With DFT-PBE, we obtain for alpha-MnSO₄ an atomic volume of 12.6 Å3/atom. As measured, it has a volume of 12.09 Å³/atom (diffraction).